Calculated properties

compound, symmetry, system, functional, result, measured
Nb3S4, P63/m, "Li substituting for Nb, 1 in 12", DFT (LDA), density of states N(E) averaged over approximately E_F ± 0.4 eV 0.418 states/eV per atom, -
Zr4C2SbS, P-6m2, "substitutional Sc on the Zr site (site 1 of 2), 1 of 16 replaced", DFT-HSE06, density of states N(E) averaged over approximately E_F ± 0.4 eV 0.318 states/eV per atom, -
SrNi2Ge, P63/mmc, "neutral Sr monovacancy, calculated in a cell of 32 atoms", vdW-DF-cx, density of states N(E) averaged over approximately E_F ± 0.4 eV 0.635 states/eV per atom, -
B2 VRu, Pm-3m, -, SCAN, density of states N(E) averaged over approximately E_F ± 0.4 eV 1.472 states/eV per atom, -
HfTiSe2Te2, P3m1, "substitutional P on the Te site (site 2 of 4), 1 of 12 replaced", vdW-DF3-opt2, density of states N(E) averaged over approximately E_F ± 0.4 eV 0.357 states/eV per atom, -
Ni7Cu2, P-31m, "neutral Ni-on-Cu antisite, 27-atom cell", DFT-r2SCAN, density of states N(E) averaged over approximately E_F ± 0.4 eV 1.069 states/eV per atom; DOS spin polarization near E_F -71.18 %; net spin magnetic moment per cell 15.17 μB; highest spin moment of any atom 0.758 μB, -
HfRh2Cu, P4/mmm, "neutral O interstitial, calculated in a cell of 32 atoms", DFT (LDA), density of states N(E) averaged over approximately E_F ± 0.4 eV 0.763 states/eV per atom, -
Fe3Al, Fm-3m, -, DFT (LDA), density of states N(E) averaged over approximately E_F ± 0.4 eV 1.159 states/eV per atom; DOS spin polarization near E_F -20.41 %; highest spin moment of any atom 2.317 μB, "ordered moment = 2.14 μB (D03, for Fe, the other Fe site, not Fe1)"
Mg2Sc3MnS8, R-3m, "neutral Sc monovacancy, calculated in a cell of 28 atoms", DFT-r2SCAN, density of states N(E) averaged over approximately E_F ± 0.4 eV 0.238 states/eV per atom; DOS spin polarization near E_F 66.63 %; net spin magnetic moment per cell 5 μB; highest spin moment of any atom 3.283 μB, -
V5Se4, I4/m, "substitutional Cu on the vanadium site (7-fold site), 1 of 15 replaced", DFT-PBEsol, density of states N(E) averaged over approximately E_F ± 0.4 eV 0.689 states/eV per atom, -
Hf3TaNi2, Fmm2, "neutral Ni-on-Hf antisite (next to 7 Hf, 4 Ni and 4 Ta), calculated in a cell of 36 atoms", DFT-r2SCAN, density of states N(E) averaged over approximately E_F ± 0.4 eV 0.926 states/eV per atom, -
Bi2In3SbTe9, Cm, -, r²SCAN+SOC, density of states N(E) averaged over approximately E_F ± 0.4 eV 0.208 states/eV per atom, -
FeNi6Ge, P4/mmm, "neutral Ge vacancy, 32-atom cell", BEEF-vdW, density of states N(E) averaged over approximately E_F ± 0.4 eV 0.851 states/eV per atom; DOS spin polarization near E_F -42.59 %; net spin magnetic moment per cell 22.71 μB; highest spin moment of any atom 2.903 μB, -
BaCuCrAs2, I-4m2, -, DFT (LDA), density of states N(E) averaged over approximately E_F ± 0.4 eV 0.466 states/eV per atom; DOS spin polarization near E_F 81.16 %; highest spin moment of any atom 3.095 μB, -
ZrNi6Si4, P-6m2, "Ga substituting for Si (6-fold site), 1 in 12", DFT-PBEsol, density of states N(E) averaged over approximately E_F ± 0.4 eV 0.505 states/eV per atom, -
In7As2Sb5, C2/m, "neutral Sb monovacancy (site 2 of 3), calculated in a cell of 42 atoms", DFT-PBEsol, density of states N(E) averaged over approximately E_F ± 0.4 eV 0.512 states/eV per atom, -
HfRuFeGa, F-43m, -, DFT-PBEsol, density of states N(E) averaged over approximately E_F ± 0.4 eV 0.963 states/eV per atom; DOS spin polarization near E_F -53.00 %; highest spin moment of any atom 0.805 μB, -
half-Heusler MnPtSn, F-43m, -, HSE12s, density of states N(E) averaged over approximately E_F ± 0.4 eV 0.416 states/eV per atom; DOS spin polarization near E_F -15.32 %; highest spin moment of any atom 4.572 μB, "ordered moment = 3.52 μB (cubic half-Heusler, for Mn, 2 K, powder neutron diffraction)"
Y2Ru4BCP2, C2/m, -, r²SCAN+SOC, density of states N(E) averaged over approximately E_F ± 0.4 eV 0.421 states/eV per atom; mixing energy relative to YRu2CP and YRu2BP in the Cmcm structure -1.479 meV per atom, -
TaNb2N3, P-3m1, "substitutional Bi on the Nb site (site 1 of 2), 1 of 16 replaced", DFT-HSE06, density of states N(E) averaged over approximately E_F ± 0.4 eV 0.155 states/eV per atom, -
Mg2TaPt3, P4/mmm, "substitutional Cd on the Mg site, 1 of 8 replaced", r²SCAN+SOC, density of states N(E) averaged over approximately E_F ± 0.4 eV 0.417 states/eV per atom, -
Rh2Al2Si, P-3m1, -, DFT-PBEsol, density of states N(E) averaged over approximately E_F ± 0.4 eV 0.389 states/eV per atom, -
YScMn2CSi2, Cm, -, DFT-PBEsol, density of states N(E) averaged over approximately E_F ± 0.4 eV 0.658 states/eV per atom; DOS spin polarization near E_F -0.63 %; highest spin moment of any atom 0.728 μB, -
Co2Ge, P4/nmm, -, HLE17, density of states N(E) averaged over approximately E_F ± 0.4 eV 0.802 states/eV per atom; DOS spin polarization near E_F -57.93 %; highest spin moment of any atom 1.278 μB, -